Computed values

According to r2SCAN+rVV10, Cl4Cs2F2Mn [I4/mmm, No. 139] has a maximum local magnetic moment of 2.52 μ_B, a magnetization of 0.00 T and an energy of the lowest non-ferromagnetic order relative to the ferromagnetic state of -3 meV per magnetic atom. At the DFT (r2SCAN) level, HgK2Se4 [I-42d, No. 122] shows a cell volume per atom of 45.7 Å^3/atom. At the r2SCANh level, Ba3O9Sb2Zn [P63/mmc, No. 194] shows a net magnetization of 0.00 Bohr magnetons per atom. At the hybrid DFT (HSE06) level, Au3Cs5Pt [Cmcm, No. 63] shows a calculated energy band gap of 1.95 eV. At the r2SCAN+rVV10 level, RhSnY [P-62m, No. 189] shows a compression modulus of 120 GPa. According to DFT (r2SCAN), GaK [Pnma, No. 62] has a cell volume per atom of 35.9 Å^3/atom. At the r2SCAN+rVV10 level, Fe2TeO6 [P21] shows a cell volume per atom of 10.7 Å^3/atom. In the lab, Fe2TeO6 (P42/mnm) shows a volume of 10.71 Å³/atom (diffraction). At the DFT (PBE) level, CuLi2O4Si [I-42m, No. 121] shows a density ρ of 3.40 g/cc, a decomposition energy ΔEd (compound minus competing phases) of 59 meV/atom and a cohesive energy of 4.96 eV per atom. At the PBEsol+DMFT at 600 K level, K2MnPbS4 [I222, No. 23] (double counting: following, kelvin: 600) shows a magnetic-ion contribution to the states at the poorer edge of that gap of 0.0 %. At the HSEsol level, HgMoO4 [I41/a, No. 88] shows a calculated Eg^dir of 3.22 eV, a density ρ of 7.95 g/cc and a decomposition energy ΔEd (compound minus competing phases) of 49 meV/atom. At the hybrid DFT (HSE06) level, calcite-type BLuO3 shows a cell volume per atom of 11.4 Å^3/atom. Experimentally, it has a volume of 11.31 Å³/atom (diffraction). At the DFT (r2SCAN) level, AlLa3 [I-4, No. 82] shows a heat of formation of -0.18 eV per atom. According to r2SCAN+U, Fe2Li2MoO5 [P-1, No. 2] has a density ρ of 5.13 g/cc and a decomposition energy ΔEd (compound minus competing phases) of 45 meV/atom. According to hybrid DFT (HSE06), BiLuNa2O4 [I-4m2, No. 119] has a cell volume per atom of 13.9 Å^3/atom. At the DFT (r2SCAN) level, KCu2TaSe4 [Ama2] shows a compression modulus of 22 GPa. According to DFT (r2SCAN), FeK2Se4Zr [P2/m, No. 10] has a cell volume per atom of 25.6 Å^3/atom. According to DFT (r2SCAN), Gd3In [Pm-3m, No. 221] has a maximum local magnetic moment of 7.55 μ_B, a magnetization of 2.33 T, a spin polarization ratio at the Fermi energy (absolute value) of 34 % and an energy of the lowest non-ferromagnetic order relative to the ferromagnetic state of 30 meV per magnetic atom. According to DFT (PBE), B2BeO4 [I-42d, No. 122] has a density ρ of 3.35 g/cc, a decomposition energy ΔEd (compound minus competing phases) of 113 meV/atom and a cohesive energy of 6.46 eV per atom. At the DFT (PBE) level, GdScSi2 [Pmn21] shows a density ρ of 5.31 g/cc, a decomposition energy ΔEd (compound minus competing phases) of 27 meV/atom, a cohesive energy of 5.03 eV per atom and a total DOS at the Fermi energy of 0.44 per eV per atom. At the DFT (r2SCAN) level, BaMgBeP2 [P3m1] shows a net magnetization of 0.00 Bohr magnetons per atom. At the DFT (PBE) level, WO3 [P6mm] shows a net magnetization of 0.00 Bohr magnetons per atom. At the r2SCAN+U level, KFe3OF8 [P4/mmm] shows a calculated energy band gap of 3.36 eV. At the DFT (r2SCAN) level, Al3Ni4 [R-3, No. 148] shows a heat of formation of -0.59 eV per atom. According to r2SCAN+U, FeVF6 [P21/c] has a heat of formation of -2.91 eV per atom. At the DFT (r2SCAN) level, MgPdP [Pnma] shows a heat of formation of -0.65 eV per atom. According to DFT (r2SCAN), a chalcopyrite CuGaTe2(110) slab has a surface energy γ of 0.37 J m⁻². According to DFT (r2SCAN), MnN5V4 [Cmcm, No. 63] has a cell volume per atom of 8.6 Å^3/atom. At the r2SCAN+rVV10 level, H4K2O12S3 [Fdd2, No. 43] shows a density ρ of 2.17 g/cc, a decomposition energy ΔEd (compound minus competing phases) of 30 meV/atom and a cohesive energy of 4.13 eV per atom. At the DFT (PBE) level, Li2(N3)Br [P-4m2] shows a compression modulus of 21 GPa. At the DFT (r2SCAN) level, BaCu2O3 [P41212] shows a calculated Eg^dir of 1.02 eV. At the DFT (r2SCAN) level, LaPPt3 [P4/nmm, No. 129] shows a density ρ of 13.58 g/cc, a decomposition energy ΔEd (compound minus competing phases) of -9 meV/atom, a cohesive energy of 6.02 eV per atom and a total DOS at the Fermi energy of 0.37 per eV per atom. At the hybrid DFT (HSE06) level, HgO [P3112, No. 151] shows a calculated Eg^dir of 2.84 eV.